Simulation summary

With r²SCAN, we obtain for AgAl3As2S2 (Pmc21) a mean atomic volume of 22.1 Å³/atom.

Calculations on SnIrBr$_5$ (Pnma) (nonmagnetic calculation) with r²SCAN yield a mean atomic volume of 36.5 Å³/atom.

With r²SCAN, we obtain for Ca$_2$Pt$_4$Ge$_3$ (Cmce) a mean atomic volume of 17.9 Å³/atom.

Calculations on higher manganese silicide Mn$_4$Si$_7$ with HSE06 yield a mean atomic volume of 12.4 Å³/atom. As measured, Mn4Si7 (P-4c2) has a volume of 12.16 Å³/atom (diffraction).

Calculations on Cu$_2$Ti$_5$O$_{11}$ (C2/m) with r2SCAN+U yield a mean atomic volume of 12.7 Å³/atom.

Calculations on NaPdSn (Pnma) with r²SCAN yield a mean atomic volume of 21.8 Å³/atom.

With r2SCAN+rVV10, we obtain for Ta14S29 (P1) a mean atomic volume of 19.8 Å³/atom.

Calculations on ordered Sc$_{0.25}$In$_{0.25}$Ga$_{0.5}$N (Pc) with r²SCAN yield a mean atomic volume of 13.1 Å³/atom.

With r²SCAN, we obtain for FeNi$_2$Te (Amm2) a mean atomic volume of 15.3 Å³/atom.

With HSE06, we obtain for RbBaCuSnSe$_4$ (I-4) a mean atomic volume of 30.5 Å³/atom.

With HSE06, we obtain for MnU$_2$O$_6$ (Immm) a mean atomic volume of 12.3 Å³/atom.

With r²SCAN, we obtain for MgZrN$_2$ (Fd-3m) a mean atomic volume of 11.5 Å³/atom.

With r2SCAN+rVV10, we obtain for Hg$_{11}$Te$_{12}$ (P-42m) a mean atomic volume of 34.2 Å³/atom.

Calculations on La12BiNb3O28 (Pm) with HSE06 yield a mean atomic volume of 15.2 Å³/atom.

With r2SCAN+rVV10, we obtain for Cs$_2$S$_2$ (dicesium disulfide) (Immm) a mean atomic volume of 41.5 Å³/atom. When it is measured, the volume is 43.97 Å³/atom (diffraction).

Calculations on W$_7$N$_8$ (Cmmm) with r²SCAN yield a mean atomic volume of 11.5 Å³/atom.

Calculations on Sr$_6$Ga$_2$O$_8$(NH$_2$)F (C2) with r²SCAN yield a mean atomic volume of 13.6 Å³/atom.

With r²SCAN, we obtain for KNb$_2$CS$_2$ (R-3m) a mean atomic volume of 16.5 Å³/atom.

With r²SCAN, we obtain for MgV$_2$O$_6$ (magnesium metavanadate) (P-31m) a mean atomic volume of 10.1 Å³/atom. In experiments on MgV2O6 (C2/m), the volume is 11.28 Å³/atom (diffraction).

With r2SCAN+rVV10, we obtain for UO2(SO4) (P21/c) a mean atomic volume of 14.7 Å³/atom. Experiment gives UO2(SO4) (P21/c) a volume of 15.08 Å³/atom (diffraction).

With r²SCAN, we obtain for MgRh$_2$Pb (Pmma) a mean atomic volume of 16.7 Å³/atom.

With r²SCAN, we obtain for BeThN$_2$ (Cmcm) a mean atomic volume of 11.8 Å³/atom.

With r²SCAN, we obtain for Li$_2$HfSe$_3$ (C2/m) a mean atomic volume of 20.5 Å³/atom.

With r²SCAN, we obtain for GdPSe (Pnma) a mean atomic volume of 21.9 Å³/atom.

Calculations on W$_{25}$Mo$_3$GeAs (P4mm) with r²SCAN yield a mean atomic volume of 15.8 Å³/atom.

With r²SCAN, we obtain for VIr2N (R3m) a mean atomic volume of 11.5 Å³/atom.

Calculations on Ca$_{15}$Ge$_9$O$_{32}$ (P1) with r²SCAN yield a mean atomic volume of 14.5 Å³/atom.

Calculations on FeGaB (Cmcm) with r²SCAN yield a mean atomic volume of 10.3 Å³/atom.

Calculations on Bi$_{14}$Mg$_3$Ni$_5$As$_2$O$_{48}$ (Cmmm) with r2SCAN+U yield a mean atomic volume of 12.2 Å³/atom.

With r2SCAN+rVV10, we obtain for KTeO$_3$F (P2$_1$/c) a mean atomic volume of 17.0 Å³/atom.

Calculations on GdYBi$_{16}$As$_6$Te$_{18}$ (P1) with r2SCAN+rVV10 yield a mean atomic volume of 33.3 Å³/atom.

With r²SCAN, we obtain for Zr$_3$Ni$_5$Pt$_4$ (P-3m1) a mean atomic volume of 14.6 Å³/atom.